When ClH6IO2 (R3m, rhombohedral) is calculated with r2SCAN+D3(BJ), the computed band gap is 5.13 eV.
When AgBaBrI2 (C2, monoclinic) is calculated with r²SCAN, the volume is 39.4 Å³ per atom.
When LaNiSb2 (P4/nmm, tetragonal) (+1% biaxial strain parallel to (110), zero out-of-plane strain) is calculated with SevenNet-0 (machine-learned potential), the energy relative to the unstrained cell is 2.180 meV/atom and the mean in-plane stress, positive in tension is 1.392 GPa.
We ran GGA-PBEsol on IrNi (P4/mmm) (on the lattice of IrRh) and found that its resistivity times mean free path, ρλ (mean over directions) is 5.121 10⁻¹⁶ Ω m², its resistivity times mean free path, ρλ (in the basal plane) is 4.896 10⁻¹⁶ Ω m² and its resistivity times mean free path, ρλ (along c) is 5.641 10⁻¹⁶ Ω m².
When orthorhombic germanium monoselenide is calculated with vdW-DF-cx, the lowest optical phonon at the zone centre (negative if imaginary) is 44.33 cm⁻¹.
In the lab, SiC (P63mc) shows a band gap of 3.26 eV (4H polytype). When 4H-silicon carbide is calculated with DD-RSH-CAM, the computed band gap is 3.36 eV.
When InLuMg2Y2 (P-3m1, trigonal) ((0001)-plane biaxial strain: +1.5%) is calculated with r²SCAN (remark: without LO-TO splitting), the highest zone-center phonon is 244 cm⁻¹.
We ran GGA-PBEsol on PtV8 (I4/mmm, tetragonal) and found that its lowest optical phonon at the zone centre (negative if imaginary) is 129.7 cm⁻¹.